Computed values

Experimentally, unstrained SnS (Pnma) has a volume of 24.19 Å³/atom (diffraction). DFT-LDA gives alpha-SnS (Pnma) (-2% biaxial strain in the (100) plane) a volume of 22.4 A^3/atom.
HSE06+D3(BJ) predicts that BaGa2H6 (R3m, rhombohedral) has a volume of 15.2 A^3/atom.
HSE06+D3(BJ) gives BrI3O4Y4 (Cm, monoclinic) a volume of 21.9 A^3/atom.
GGA-PBEsol predicts that Al2YZn3 (P6/mmm, hexagonal) has a volume of 17.0 A^3/atom.
GGA-PBEsol predicts that Cd4SSe3 (Pmn21, orthorhombic) (pressurized to 4.5 GPa) has a volume of 25.4 A^3/atom.
optB88-vdW gives AlHgInTe4 (I-4, tetragonal) a volume of 34.5 A^3/atom.
HSE gives AgAlSc (Amm2, orthorhombic) a volume of 19.0 A^3/atom.
HSE gives F6KRh (R-3, rhombohedral) a volume of 15.8 A^3/atom.
TPSS gives AsCsTe2 (R3m, rhombohedral) a volume of 36.2 A^3/atom.
HISS predicts that As2La3Se (Immm, orthorhombic) has a volume of 29.1 A^3/atom.
GGA-PBEsol predicts that Ta2WRu2 (I4mm) has a volume of 15.6 A^3/atom.
r2SCAN-L gives BaCd2P2 (P-3m1) a volume of 25.8 A^3/atom.
GGA-PBEsol predicts that Hg4SSe2Te (R3m, rhombohedral) has a volume of 29.3 A^3/atom.
rev-vdW-DF2 gives Ag2CsF6Rh (R-3, rhombohedral) (uniaxially strained by +1.6% along [11-20]) a volume of 17.9 A^3/atom.
GGA-PBEsol gives F6InTa (Fm-3m, cubic) a volume of 25.1 A^3/atom.
r2SCAN+rVV10 gives CdPdRhZn (F-43m, cubic) a volume of 14.9 A^3/atom.
r2SCAN+D3(BJ)-ATM gives chalcopyrite BCuS2 (under biaxial strain of +2.25% in the (100) plane) a volume of 14.2 A^3/atom.
HSE predicts that Ba2Ge2RhRu (P-4m2, tetragonal) (uniaxially strained by +0.5% along [100]) has a volume of 29.2 A^3/atom.
Stillinger-Weber (force field) predicts that Hg4SSe3 (Amm2, orthorhombic) (uniaxially strained by -3% along [010]) has a volume of 29.1 A^3/atom.
r²SCAN gives Hf2WPd (Cmmm) a volume of 18.1 A^3/atom.
PET-OMat-S+D3(BJ) (machine-learned potential) predicts that Mg2Cd3Te5 (R3m) (-3% biaxial strain in the (10-10) plane) has a volume of 33.0 A^3/atom.
r²SCAN predicts that CaMgYZn (P4mm) has a volume of 26.4 A^3/atom.
BEEF-vdW gives La3RuZn2 (P4/mmm) a volume of 25.9 A^3/atom.
PBEsol+U+D4 gives Zn3Se2Te (P3m1) a volume of 23.8 A^3/atom.
Experimentally, Cs2AlF5 (Pmn21) has a volume of 19.29 Å³/atom (295 K, diffraction). SCAN gives Cs2AlF5 (P4/mmm) a volume of 20.6 A^3/atom.
DFT-LDA predicts that Al3AsBi3Ga (P3m1, trigonal) has a volume of 28.6 A^3/atom.
In the lab, SiS2 (I-42d) shows a volume of 21.34 Å³/atom (diffraction). DFT-LDA gives SiS2 (Cc) a volume of 21.9 A^3/atom.
r2SCAN+rVV10 gives Mg3ZnS3Te (R3m) a volume of 24.0 A^3/atom.
MACE-MPA-0 (machine-learned potential) gives SrPbSn2O6 (R3) a volume of 15.7 A^3/atom.
PET-MAD-S 1.6 (machine-learned potential) predicts that Ti2W5 (R-3m, rhombohedral) has a volume of 16.0 A^3/atom.
DFT-LDA predicts that AlBN2 (Cm) (-0.5% biaxial strain in the (100) plane) has a volume of 8.7 A^3/atom.
In the lab, SnO2 (P42/mnm) shows a volume of 11.91 Å³/atom (diffraction). SevenNet-0 (machine-learned potential) predicts that fluorite-type tin(IV) oxide has a volume of 11.4 A^3/atom.